DFT results

We ran r2SCAN meta-GGA on BaAu2As2 in I4/mmm and found that its formation energy per atom is -0.57 eV atom⁻¹.

Measurements on AlBO3 (R-3c) find a bulk modulus of 207.2 GPa (synchrotron powder XRD in a diamond anvil cell at room temperature). We ran r2SCAN meta-GGA on AlBO3 in P21/c and found that its bulk modulus is 101 GPa.

When Tm6InSn in Fm-3m is calculated with r2SCAN meta-GGA (remark: 4f moments left out), the largest atomic magnetic moment is 0.36 μ_B, the net magnetization is 0.18 T, the absolute spin polarisation at the Fermi level is 31 % and the ferromagnetic stabilization energy relative to the lowest competing magnetic order is 12 meV per magnetic atom.

When Na2Hf2Sb2O in I4/mmm is calculated with r2SCAN meta-GGA, the net spin moment is 0.00 μB per atom.

We ran DFT (PBE) on CaLaB8 in Cmmm and found that its atomic volume is 10.8 Å^3/atom.

When Co15Ni8B6 in Fm-3m is calculated with r2SCAN meta-GGA, the formation energy per atom is -0.13 eV atom⁻¹.

We ran r2SCAN+rVV10 on Ge2OsI6 in C2/m and found that its formation energy per atom is -0.13 eV atom⁻¹.

When Na2As2Se3S in P1 is calculated with r2SCAN meta-GGA, the D_calc is 3.82 g/cm³, the decomposition energy (negative if stable) is 22 meV/atom and the E_coh is 2.96 eV atom⁻¹.

Experiment gives K2Se (Fm-3m) a density of 2.29 g/cm³ and a cohesive energy of 175 kcal/mol (298 K). When antifluorite K2Se in Fm-3m is calculated with r2SCAN+rVV10, the D_calc is 2.35 g/cm³ and the E_coh is 2.81 eV atom⁻¹.

When Mn2Co2N in P4/mmm is calculated with r2SCAN meta-GGA, the largest atomic magnetic moment is 3.94 μ_B, the net magnetization is 2.17 T, the absolute spin polarisation at the Fermi level is 53 % and the ferromagnetic stabilization energy relative to the lowest competing magnetic order is 13 meV per magnetic atom.

When LiCa2OsO6 in P21/c is calculated with r2SCAN meta-GGA, the maximum spin polarization of the current over all directions is 0.0 %, the max. AM spin splitting is 0.00 eV, the average altermagnetic spin splitting is 0.000 eV and the stabilization energy of the best altermagnetic state over the best non-altermagnetic state is -24.4 meV per magnetic atom.

In the lab, V2O5 (Pmmn) shows a formation enthalpy of -373 kcal/mol (298 K). We ran r2SCAN meta-GGA on V2O5 in I41 (no spin) and found that its formation energy per atom is -2.42 eV atom⁻¹.

We ran r2SCAN meta-GGA on Ca2Pd3Be in P63/mmc and found that its D_calc is 6.40 g/cm³, its decomposition energy (negative if stable) is 28 meV/atom, its E_coh is 3.98 eV atom⁻¹ and its electronic density of states at the Fermi level N(E_F) is 0.34 per eV per atom.

We ran r2SCAN meta-GGA on Ba3LaTa3O12 in R3m and found that its formation energy per atom is -3.34 eV atom⁻¹.

In the lab, MgSiO3 (R-3) shows a density of 3813 kg/m³ (ilmenite). We ran DFT (PBE) on MgSiO3 ilmenite and found that its D_calc is 3.68 g/cm³, its decomposition energy (negative if stable) is 117 meV/atom and its E_coh is 5.77 eV atom⁻¹.

When BaAl2O(BO3)2 in C2 is calculated with r2SCAN meta-GGA, the D_calc is 3.09 g/cm³, the decomposition energy (negative if stable) is 41 meV/atom and the E_coh is 6.49 eV atom⁻¹.

We ran r2SCAN meta-GGA on ScHfCo2 in Fm-3m and found that its largest atomic magnetic moment is 1.23 μ_B, its net magnetization is 0.21 T, its absolute spin polarisation at the Fermi level is 62 % and its ferromagnetic stabilization energy relative to the lowest competing magnetic order is 73 meV per magnetic atom.

When Ni4Al3Si2 in R-3m is calculated with r2SCAN meta-GGA, the net spin moment is 0.00 μB per atom.

We ran r2SCAN+U on Sr3CoO5 in I4/mcm and found that its atomic volume is 14.7 Å^3/atom.

When Rh2P (Fm-3m) is measured, the volume is 13.85 Å³/atom (diffraction). When antifluorite Rh2P is calculated with DFT (PBE), the atomic volume is 14.2 Å^3/atom.

We ran r2SCAN meta-GGA on Ta10Ni3Ge3 in Fmm2 and found that its net spin moment is 0.00 μB per atom.

When Hg2MnF6 in P-31m is calculated with r2SCAN+U, the largest atomic magnetic moment is 4.24 μ_B, the net magnetization is 0.00 T and the ferromagnetic stabilization energy relative to the lowest competing magnetic order is -5 meV per magnetic atom.

When Cs2CuInBr6 in R-3m is calculated with r2SCAN+rVV10, the atomic volume is 31.4 Å^3/atom.

When CoAuGa3 in P4/nmm is calculated with r2SCAN meta-GGA, the D_calc is 9.74 g/cm³, the E_coh is 3.49 eV atom⁻¹ and the electronic density of states at the Fermi level N(E_F) is 0.32 per eV per atom.

We ran r2SCAN meta-GGA on LiSr2CoN2 in P42/mnm and found that its D_calc is 4.21 g/cm³, its decomposition energy (negative if stable) is -43 meV/atom and its E_coh is 3.90 eV atom⁻¹.

When LuPtIn in F-43m is calculated with r2SCAN meta-GGA, the formation energy per atom is -0.97 eV atom⁻¹.

In experiments on YZn2 (Imma), the formation enthalpy is -143.8 kJ/mol, or -0.4968 eV/atom (powder, 298 K, zinc vapour pressure by dew point). When YZn2 in Imma is calculated with r2SCAN meta-GGA, the formation energy per atom is -0.45 eV atom⁻¹.

We ran DFT (PBE) on Na2MnS2 in Ibam and found that its D_calc is 2.60 g/cm³ and its E_coh is 3.42 eV atom⁻¹.

When RbMn2I5 in C2 is calculated with r2SCAN meta-GGA, the formation energy per atom is -1.03 eV atom⁻¹.

We ran r2SCAN meta-GGA on TiHg in P4/nmm (no spin) and found that its calculated band gap is 0.00 eV.

When Na2Sn3O7 in C2/m is calculated with DD-r2SCANH with spin-orbit coupling, the calculated band gap is 5.45 eV.

When Tl2PtCl6 (Fm-3m) is measured, the density is 5.76 g/cm³ (290 K). We ran r2SCAN+rVV10 on Tl2PtCl6 in Fm-3m and found that its D_calc is 5.95 g/cm³, its decomposition energy (negative if stable) is -117 meV/atom and its E_coh is 3.12 eV atom⁻¹.